Calculated properties

HSE06 run on CdZr3N in Pmmm (remark: without LO-TO splitting) finished: highest Γ-point phonon frequency = 583 cm^-1
r2SCAN+D3(BJ)-ATM run on BaZnTe2O7 in Ama2, #40 finished: average electronic part of the relative permittivity = 3.976, mean long-wavelength refractive index = 1.994
LDA+U run on KFeO6Cl in P312, #149 finished: m_h* (harmonic average over directions) = 1.939 m_e, maximum local spin moment = 1.944 μ_B
r²SCAN run on LuFCl2 in C2/c, #15 finished: smallest first-neighbour distance of chlorine = 2.740 Å, d_max from Cl to its first coordination shell = 3.401 Å
r2SCAN+D3(BJ) run on TiO2(B) in C2/m finished: average electronic part of the relative permittivity = 5.533, mean long-wavelength refractive index = 2.352; vs measured: TiO2 (phase not stated): refractive index = 2.584 (single crystal); TiO2 (rutile, P42/mnm): electronic permittivity = 7.37 (weighted mean over directions)
PBEsol run on Ti5Si in Cmmm, #65 (remark: doubtful: it relaxed to a cell whose proportions differ from the given one's by over 8%) finished: cell volume per atom = 15.6 Å³/atom
HISS run on Ga5N2P3 in R3m, #160 finished: calculated lowest direct bandgap = 0.223 eV
r²SCAN run on LaMnSi2 in Cmcm, #63 finished: N(E) within ~0.2 eV of E_F = 0.447 states/eV per atom, spin polarisation near the Fermi level = -25.49 %, maximum local spin moment = 3.653 μ_B; vs measured: ordered moment = 2.07 μB (for Mn, give or take 0.19, at 2 K, by neutron diffraction, on a powder)
r²SCAN run on Al2Se2Te in I4_1md, #109, at p = 2 GPa finished: calculated band gap E_g = 2.90 eV
SevenNet-0 (machine-learned potential) run on Ta6Zn2GaAl3 in C2, #5 finished: shear modulus (VRH average) = 25.09 GPa, E_Hill = 71.24 GPa, Γ-point frequency of the computational cell's topmost phonon branch = 324.3 cm^-1, VRH Poisson's ratio = 0.420, isotropic aggregate V_P = 3.978 km s⁻¹, aggregate shear-wave velocity V_S = 1.480 km s⁻¹
r2SCAN+D3(BJ) run on W2SnS3Se3 in Cm, #8, ε_biax = -0.8% in the (001) plane finished: cell volume per atom = 20.8 Å³/atom
r2SCAN+D3(BJ) run on Zn3CdO2S2 in C2, #5 finished: calculated band gap E_g = 1.42 eV
HSE06 run on CaGaH5 in P2_1, #4 (remark: doubtful: it includes the strain energy of another functional's geometry) finished: formation energy from the elements = -0.21 eV/atom
r²SCAN run on Y3PdHg2 in P-3m1, #164 (remark: without LO-TO splitting) finished: highest Γ-point phonon frequency = 153 cm^-1
PET-OMat-S (machine-learned potential) run on Hf2ZrVZn2Ga2 in C222, #21 finished: shear modulus (VRH average) = 46.28 GPa, E_Hill = 121.5 GPa, Γ-point frequency of the computational cell's topmost phonon branch = 230.6 cm^-1, mixing energy relative to HfZrZnGa and HfVZnGa in the I-4m2 structure = 29.02 meV per atom, VRH Poisson's ratio = 0.313, isotropic aggregate V_P = 4.288 km s⁻¹
r2SCAN+D3(BJ) run on Zr3S5Te in P3m1, #156, uniaxial [11-20] strain of +3% finished: lattice parameter a = 3.726 Å, unit-cell edge length c = 17.97 Å, mass density = 4.241 g/cm^3, mean NN distance = 2.592 Å, smallest first-neighbour distance of tellurium = 2.884 Å, d_max from Te to its first coordination shell = 2.917 Å
r²SCAN run on Al2CTe in I-42d, #122 finished: m_e* = 0.29 m_e
PBEsol run on FrCsPb2F6 in Fm-3m, #225 (remark: doubtful: the cell and its end members may not have kept one structure) finished: mixing energy relative to FrPbF3 and CsPbF3 in the Pm-3m structure = 0.105 meV per atom
MACE-MPA-0 (machine-learned potential) run on Nb4InGaC2 in P-6m2, #187 finished: elastic constant C44 = 86.40 GPa, VRH Poisson's ratio = 0.287, isotropic aggregate V_P = 5.881 km s⁻¹, aggregate shear-wave velocity V_S = 3.213 km s⁻¹, Debye temperature (elastic) = 427.7 K
LDA (VWN) run on Al4P3As in P-4m2, #115 finished: m_e* = 0.31 m_e
PBEsol run on Sr2P2O7 in C2/m, #12 finished: formation energy from the elements = -2.81 eV/atom
r²SCAN run on BaY3Pd in Pm-3m, #221 finished: formation energy from the elements = -0.23 eV/atom
HSE06 run on Na2SeI4 in I4/mmm, #139 finished: calculated band gap E_g = 2.24 eV
PBEsol run on Hf4O in Pm-3m, #221 finished: N(E) within ~0.2 eV of E_F = 0.700 states/eV per atom, shear modulus (VRH average) = 86.50 GPa, E_Hill = 217.5 GPa, elastic constant C11 = 240.4 GPa, elastic constant C12 = 103.9 GPa, elastic constant C44 = 101.4 GPa
HSE03 run on CoNi3 in C2/m (remark: doubtful: the cell isn't fully relaxed) finished: N(E) within ~0.4 eV of E_F = 0.412 states/eV per atom, spin polarisation near the Fermi level = -48.55 %, maximum local spin moment = 2.165 μ_B; vs measured: CoNi3 (Fm-3m): ordered moment = 1.9 μB (for Co, neutron diffraction)
r²SCAN run on BaSrPt2Ga2Sn4 in Amm2 finished: cell volume per atom = 24.7 Å³/atom
PBEsol run on BaS2 in Immm, #71 finished: lowest zone-centre optic mode frequency (negative when imaginary) = 95.89 cm^-1
SCAN0 run on La2O2Te in I4/mmm, #139 finished: calculated band gap E_g = 3.70 eV
optPBE-vdW run on TiNbP2 in R3m, #160, lattice fixed to that of ScNbP2 finished: N(E) within ~0.2 eV of E_F = 0.831 states/eV per atom, ⟨v_F⟩ = 2.824 10⁵ m/s
PBEsol run on YRuSi in P4/nmm, #129 finished: resistivity ρ at 300 K = 39.6 μΩ·cm
PBEsol run on InAl7N5As3 in Pm, #6 finished: cell volume per atom = 14.9 Å³/atom
PBEsol run on Cs2Mg2PSb in P4mm, #99 (remark: doubtful) finished: average electronic part of the relative permittivity = 7.614, direction-averaged lattice contribution to the thermal conductivity at 300 K = 1.621 W/mK, κ_L perpendicular to c at 300 K = 2.142 W/mK, c-axis lattice thermal conductivity at 300 K = 0.580 W/mK, average lattice thermal conductivity of the isotopically pure crystal at 300 K = 1.636 W/mK, mean long-wavelength refractive index = 2.759